Simulation summary

Crystal & Space group & System & Functional & Remark & Result & measured \\
\hline
hexagonal Mo$_{3}$TlTe$_{3}$ & P6$_{3}$/m, #176 & Cd$_{\mathrm{Tl}}$ center, 1 in 4 & TPSS & doubtful: it includes the strain energy of another functional's geometry & substitution energy E$_{sub}$ 0.75 eV & - \\
trigonal TaSSe & P3m1, #156 & - & PBE+D3(BJ) & - & cell parameter a 3.363 Å; unit cell dimension c 24.70 Å & - \\
alpha-GeSe & Pnma, #62 & - & rev-vdW-DF2 & - & cell parameter a 10.98 Å; lattice constant b 3.885 Å; unit cell dimension c 4.388 Å; theoretical density 5.381 g/cm3; mean nearest-neighbour distance 2.589 Å; mean interlayer distance 5.488 Å & a = 10.842, b = 3.839, c = 4.395 Å (295 K, powder XRD, on the paper's own axes), density = 5.6 g/cm³ \\
Sn2SiGeO8 & Immm & - & HSEsol & - & calculated band gap 2.90 eV & - \\
monoclinic TaSnSe$_{4}$ & P2/m, #10 & 2D sheet, 1 layer & LDA & - & near-Fermi-level density of states (DOS, window half-width ≈ 0.2 eV) 0.438 states/eV per atom & - \\
tetragonal LaRu$_{2}$Si$_{2}$ & I4/mmm, #139 & neutral V$_{\mathrm{La}}$ center, 25-atom cell & rSCAN & - & near-Fermi-level density of states (DOS, window half-width ≈ 0.4 eV) 0.463 states/eV per atom & - \\
In3Al3As5Sb & Cm & - & PBE & - & cell parameter a 14.08 Å; lattice constant b 4.274 Å; unit cell dimension c 12.09 Å & - \\
Cd2MgSeTe2 & P3m1 & - & PBEsol & - & calculated band gap 0.39 eV & - \\